First-principles data

V2ZrCaO8 (I-4m2, tetragonal) | r²SCAN (remark: doubtful) | 300 K lattice thermal conductivity (LTC) transverse to the c axis 5.294 W/(m K)
Ga2YLa (Amm2, orthorhombic) | SevenNet-l3i5 (machine-learned potential) (remark: without LO-TO splitting) | top zone-centre optical mode 158 1/cm
Pb3SnGe8 (Cm, monoclinic) | MACE-MPA-0 (machine-learned potential) | bulk modulus 46 GPa
Zn2CdMgTe4 (R3m, rhombohedral) | r²SCAN-L | harmonic mean of the directional hole effective masses 0.320 m_e
YAlO3 (P63cm) | GGA-PBEsol | elastic stiffness constant C44 126.6 GPa | highest zone-center phonon frequency of the computed cell 836.8 1/cm | νH 0.283 | polycrystalline longitudinal sound velocity 7.934 km s⁻¹ | vt (polycrystal) 4.362 km s⁻¹ | θD from the mean sound velocity 639.8 K; vs observed: YAlO3 (Pnma): longitudinal speed of sound = 8.127 km/s (isotropic value from measured K); YAlO3 (perovskite structure, Pnma): transverse speed of sound = 4.57 km/s (polycrystal)
SnAl2Rh2 (P-3m1, trigonal) | PET-OMat-S (machine-learned potential) | formation energy per atom -0.63 eV/atom
CrTi4 (I4/m, tetragonal), +3% biaxial strain in the (001) plane | CHGNet 0.3.0 (machine-learned potential) | V/N 16.2 Å³/atom
Ge2Si2C (R3m) | HSE | calculated energy gap 0.00 eV
HgCs2F5 (P4/mmm, tetragonal) | GGA-PBEsol | D(E) averaged from about 0.2 eV below to about 0.2 eV above EF 0.779 states/eV per atom | modulus of rigidity (Hill average) 5.59 GPa | Young's modulus (Voigt–Reuss–Hill average) 15.08 GPa | elastic stiffness constant C11 24.77 GPa | elastic stiffness constant C12 5.07 GPa | elastic stiffness constant C13 14.97 GPa
Pt3S4O2 (R3, rhombohedral) | r²SCAN+D3(BJ) | V/N 16.0 Å³/atom
Li4NI (R-3m) | HSE | calculated energy gap 2.67 eV
Ti2Ru (P-3m1) | r²SCAN | V/N 15.2 Å³/atom
Y2MgTe4 (R-3m, rhombohedral), on the lattice of MgBi2Te4 | BEEF-vdW | lowest zone-center optical phonon frequency (negative if imaginary) 28.12 1/cm
AlBaSb2O8 (P-3m1, trigonal) | DFT-LDA | formation energy per atom -1.98 eV/atom
CuRuHf2 (Fm-3m, cubic), +1.6% uniaxial strain along [110], other dimensions held | PET-OMAD-S (machine-learned potential) | elastic strain energy 2.963 meV/atom | axial stress under uniaxial loading (tensile positive) 3.515 GPa
Lu2TeS (R3m) | r²SCAN+D3(BJ)-ATM | D(E) averaged from about 0.2 eV below to about 0.2 eV above EF 0.145 states/eV per atom
SrRuO3 (I4/mcm) | GGA-PBEsol | magnetization M 0.33 μB per atom; vs observed: SrRuO3 (orthorhombic distorted perovskite (GdFeO3 type), Pnma): saturation moment per atom = 0.28 μB (high-field magnetization)
AuPtAg2Ba (I4mm, tetragonal), on the lattice of BaMg2PtAu | r²SCAN | avg. NN distance rNN 2.841 angstrom | average distance from the Ag site to its 8 nearest neighbors 2.967 angstrom
SnTa2 (I4/mmm, tetragonal) | HSE | formation energy per atom -0.10 eV/atom
TiTa2N3 (Amm2, orthorhombic) | HSE | D(E) averaged from about 0.2 eV below to about 0.2 eV above EF 0.365 states/eV per atom
AuRuO3 (Pmmm, orthorhombic) | MACE-MPA-0 (machine-learned potential) (remark: doubtful: it relaxed to a cell whose proportions differ from the given one's by over 8%) | V/N 12.1 Å³/atom
CdBeZn2S4 (R3m) | GGA-PBEsol | CBM effective mass 0.19 m_e
Hg2Cd2STe3 (P3m1, trigonal) | GGA-PBEsol | modulus of rigidity (Hill average) 12.96 GPa | Young's modulus (Voigt–Reuss–Hill average) 35.38 GPa | elastic stiffness constant C11 60.81 GPa | elastic stiffness constant C12 37.36 GPa | elastic stiffness constant C13 30.66 GPa | elastic stiffness constant C33 75.32 GPa
Cs2NaTa3O9 (P-3m1) | r²SCAN (remark: doubtful: two programs disagree under PBEsol) | lowest zone-center optical phonon frequency (negative if imaginary) -195.3 1/cm